Q: What does a thermal average over PBEsol's bands (fitted to HSE06's) give for Pr(SH)<sub>2</sub>Br [P2<sub>1</sub>/m, no. 11]?
A: The HSE06 conductivity effective mass of electrons is 0.700 m_e.

Q: What does Boltzmann equation in PET-OMat, on a structure that the potential relaxed and DFT didn't give for HoCoO<sub>3</sub> (holmium orthocobaltite) [P2<sub>1</sub>/m, no. 11] (temperature: 300)?
A: The orientationally averaged κ<sub>ph</sub> at T = 300 K from the BTE with MLIP force constants is 16.46 W/m-K, the highest principal lattice thermal conductivity at 300 K from the Peierls–Boltzmann equation with a machine-learned force field is 22.32 W/m-K, the lowest directional lattice thermal conductivity at 300 K from the Boltzmann transport equation with a machine-learning interatomic potential is 5.96 W/m-K, the MLIP-based Boltzmann-transport lattice thermal conductivity anisotropy (highest/lowest direction) at 300 K is 3.75, the mean lattice contribution to the thermal conductivity at 300 K with all elements monoisotopic (Boltzmann equation, machine-learnt potential) is 16.47 W/m-K and the mean relative phonon linewidth at 300 K (BTE, machine-learning potential) is 0.82 %.

Task: estimate the r2SCAN result for InAl<sub>4</sub>N<sub>5</sub> [I-4m2, no. 119].
Answer: high-frequency dielectric constant ε<sub>∞</sub> (r2SCAN) 4.77
As measured, Al0.8In0.2N (alloy, P63mc) has an electronic permittivity of 4.57 (film, in the basal plane, 300 K, spectroscopic ellipsometry).

Q: What does r2SCAN give for Rb<sub>2</sub>Mo<sub>3</sub>O<sub>10</sub> (dirubidium trimolybdate) [C2/c, no. 15]?
A: The E<sub>f</sub> is -2.21 eV/atom.

Task: estimate the r2SCAN result for Nb<sub>2</sub>SiC [P6<sub>3</sub>/mmc, no. 194].
Answer: volumetric mass density 6.74 g/cc, energy relative to competing phases 65 meV atom⁻¹, E<sub>coh</sub> per atom 6.90 eV/atom and DOS at the Fermi level 0.30 per eV per atom

Q: What does r²SCAN, without spin-orbit coupling, averaged at 300 K give for Zn<sub>2</sub>GaGeI<sub>3</sub> [Pmm2, no. 25]?
A: The avg. m<sub>h</sub>* is 0.42 m_e.

Q: What does vdW-DF3-opt2 give for La2AsBr2 [R-3m, No. 166]?
A: The E<sub>f</sub> is -1.82 eV/atom.

Q: What does r2SCAN give for AuZn<sub>2</sub> (30-32) [P-62m, no. 189]?
A: The WF is 4.42 eV.